We ran DFT (r2SCAN) on LaPdCd2 (space group Cmcm) and found that its absolute value of eQV_zz/h at the palladium nucleus is 254 MHz, its highest Pd NQR frequency is 74.1 MHz, its principal EFG component Vzz at the Cd site is -2.59 ×10²¹ V/m² and its quadrupole asymmetry parameter for cadmium is 0.98.
When Rb3PbHg2F9 (space group P-3m1) is calculated with DFT (r2SCAN), the formation energy per atom is -2.33 eV per atom.
When U2SeS (space group R-3m) is calculated with DFT (r2SCAN), the R at λ = 450 nm is 37 %, the R at λ = 550 nm is 49 %, the R at λ = 633 nm is 52 % and the R at λ = 650 nm is 53 %.
When Ti2RhPt (space group P4/mmm) is calculated with DFT (r2SCAN), the average QTAIM charge of Ti is 1.41 e, the average QTAIM charge of Rh is -1.13 e and the average QTAIM charge of Pt is -1.69 e.
We ran DFT (r2SCAN) on SrSi(PO4)2 (space group C2/m) and found that its C46 is -12.9 GPa.
We ran r2SCAN+U on Mg2MnSbO6 (space group P21/m) and found that its energy above the ground-state hull is 84 meV atom⁻¹, its theoretical density is 5.13 g/cc and its SOC-corrected formation energy is -2.268 eV per atom.
We ran DFT (r2SCAN) on La2Ge3Si (space group Imm2) and found that its G-modulus is 18.8 GPa, its elastic modulus (E) is 51.9 GPa, its transverse contraction ratio is 0.38, its theoretical density is 6.15 g/cc, its incompressibility K is 70.9 GPa and its elastic anisotropy index Aᵁ is 1.4.
We ran r2SCAN+U on CsFe(HPO4)F2 (space group C2221) and found that its formation energy per atom is -2.37 eV per atom.
When Zr2Pd2Bi (space group P4/mbm) is calculated with DFT (r2SCAN), the optical dielectric constant (real part, 633 nm) is 5.2 and the imaginary dielectric function ε2(633 nm) is 25.
We ran DFT (r2SCAN) on TiPd3Zn2 (space group P4/mmm) and found that its reflectance trough wavelength is 470 nm and its R at the reflectance dip is 50 %.
When CaIrIn2Ga2 (space group Pmma) is calculated with DFT (r2SCAN), the average interband ε₂ between 800 and 2500 nm is 18.
We ran r2SCAN+rVV10 on AgHgCl (space group Pmn21) and found that its nearest-neighbour bond length d(Ag–Cl) is 2.55 angstrom and its nearest-neighbour bond length d(Ag–Hg) is 2.80 angstrom.
We ran r2SCAN+rVV10 on Cs3BaCa2Cl9 (space group P-3m1) and found that its nearest-neighbour bond length d(Ca–Cl) is 2.67 angstrom, its nearest-neighbour bond length d(Ba–Cl) is 2.96 angstrom and its nearest-neighbour bond length d(Cs–Cl) is 3.78 angstrom.
We ran r2SCAN+rVV10 on Ce4SnSe3 (space group I4/mmm) and found that its tin 5p band centre (filled states only, Fermi level at zero) is -1.64 eV, its Se 4p electron count per atom (filled states) is 4.5 and its selenium 4p band centre (filled states only, Fermi level at zero) is -4.24 eV.
When RbAlThS4 (space group P21/m) is calculated with r2SCAN+rVV10, the b-axis electron effective mass is 1.2 m0, the effective mass of electrons at an angle of 18° to [10−1] is 1.2 m0 and the [101]-direction electron mass is 3.7 m0.
We ran DFT (r2SCAN) on Ba2PdCuP2 (space group P-6m2) and found that its bulk modulus K is 68 GPa.
We ran DFT (r2SCAN) on V3Mo2Cr (space group Cmmm) and found that its density of states at the Fermi energy is 0.79 per eV per atom.
We ran DFT (r2SCAN) on Ta3Rh4Cu (space group Pmma) and found that its average interband ε₂ between 800 and 2500 nm is 57.
When LaPtSn3 (space group P21/m) is calculated with DFT (r2SCAN), the density of states at the Fermi energy is 0.33 per eV per atom.
When YFe3Al9 (space group C2/m) is calculated with DFT (r2SCAN), the theoretical band gap is 0.00 eV.
When KBe2GaCl6 (space group C2/c) is calculated with r2SCAN+rVV10, the energy above the ground-state hull is 74 meV atom⁻¹, the crystal binding energy relative to isolated atoms is 3.59 eV per atom and the theoretical density is 2.45 g/cc.
We ran DFT (r2SCAN) on BaSr2CaRh (space group P4/mmm) and found that its CIELAB lightness L* is 74, its redness (a*) is 2, its yellowness (b*) is -7 and its C* (CIELAB color) is 7.
We ran DFT (r2SCAN) on Na3TlF7 (space group Cm) and found that its Tl 6s electron count per atom (filled states) is 0.6, its thallium 6s band centre (filled states only, Fermi level at zero) is -5.01 eV, its Tl 6p electron count per atom (filled states) is 0.5, its thallium 6p band centre (filled states only, Fermi level at zero) is -2.85 eV, its F 2p electron count per atom (filled states) is 5.6 and its fluorine 2p band centre (filled states only, Fermi level at zero) is -1.86 eV.
When Ba2SiSe4 (space group P21/m) is calculated with r2SCAN+rVV10, the Ba 5p electron count per atom (filled states) is 6.0, the Ba 5p-band center vs. VBM (occupied states) is -12.42 eV, the Si 3p electron count per atom (filled states) is 2.3, the Se 4p electron count per atom (filled states) is 5.0 and the Se 4p-band center vs. VBM (occupied states) is -1.75 eV.
When Li2CoBr4 (space group P2/m) is calculated with r2SCAN+U, the b-axis electron effective mass is 12 m0.
We ran r2SCAN+U on Ca2DyUO6 (space group R3) and found that its conduction-band effective mass parallel to the ab plane is 7.3 m0 and its conduction-band effective mass along c is 5.8 m0.
When La3Ge2S8Cl (space group C2/c) is calculated with DFT (r2SCAN), the average atomic basin volume of lanthanum from Bader analysis is 21.1 Å3, the average atomic basin volume of germanium from Bader analysis is 11.9 Å3, the average atomic basin volume of sulfur from Bader analysis is 27.8 Å3 and the average atomic basin volume of chlorine from Bader analysis is 33.9 Å3.
We ran r2SCAN+U on Fr3CrF6 (space group Fm-3m) and found that its electron DOS mass mde is 6.1 m0, its Nc at room temperature is 3.8e+20 cm⁻³, its energy separation to the next conduction band of the same spin is 0.00 eV, its energy of the opposite-spin conduction band minimum above the CBM is 0.16 eV, its hole DOS effective mass is 46 m0 and its VB effective density of states at room temperature is 7.9e+21 cm⁻³.
We ran r2SCAN+U on Cu2(PO4)(OH) (space group P21/c) and found that its theoretical direct gap Eg^dir is 2.23 eV. As measured, Cu2(PO4)(OH) (Pnnm) has a band gap of 3.2 eV (powder).
When Ba8CaMg2 (space group Immm) is calculated with DFT (r2SCAN), the theoretical band gap is 0.00 eV.
When C12H14N2O2S2 (space group P-1) is calculated with r2SCAN+rVV10 shifted to the HSE06 gap, the refractive index at 589 nm in a direction 32° from the b axis is 1.75, the refractive index (589 nm, 21° from c) is 1.89 and the n(589 nm) at 14° from the a axis is 2.01.
We ran DFT (r2SCAN) on Cu2Au2Zn (space group C2/m) and found that its imaginary part of the interband dielectric function at 0.5 eV is 49, its imaginary part of the interband dielectric function at 0.75 eV is 31, its imaginary part of the interband dielectric function at 1 eV is 12, its imaginary part of the interband dielectric function at 1.25 eV is 5.7, its imaginary part of the interband dielectric function at 1.5 eV is 3.9 and its imaginary part of the interband dielectric function at 2 eV is 3.6.